First-principles data

sX-LDA gives the (100) surface of Cs2AuBr7 [I4/mmm] (15.9 Å film) a calculated min. direct gap of 1.696 eV. HSE predicts that ordered In₀.₈Ga₀.₂P₀.₈As₀.₂ [I-4m2] has a calculated min. direct gap of 1.307 eV and a directionally averaged hole effective mass (harmonic mean) of 0.182 mₑ. r²SCAN predicts that the (11-20) surface of HfCuNS [R-3m] (9.0 Å film) has a calculated min. direct gap of 1.115 eV. DFT-LDA gives the (001) surface of MgGeN₂ [P2₁/c] (8.3 Å film) a calculated min. direct gap of 1.107 eV. Experimentally, MgGeN2 (Pna21) has a band gap of 4.28 eV (film, optical transmittance). HSE12s gives the (010) surface of SnCuSbSe₃ [P2₁/m] (4.0 Å film) a calculated min. direct gap of 1.580 eV. HSEsol gives the (100) surface of ordered In₀.₂Al₀.₈As₀.₆Sb₀.₄ [C2] (18.8 Å film) a calculated min. direct gap of 1.235 eV. HSE predicts that the (110) surface of Ga₂InSb₃ [Cmc2₁] (13.0 Å film) has a calculated min. direct gap of 1.307 eV. GGA-PBEsol predicts that the (010) surface of InGa2As2Sb [Cm] (10.5 Å film) has a calculated min. direct gap of 0.848 eV.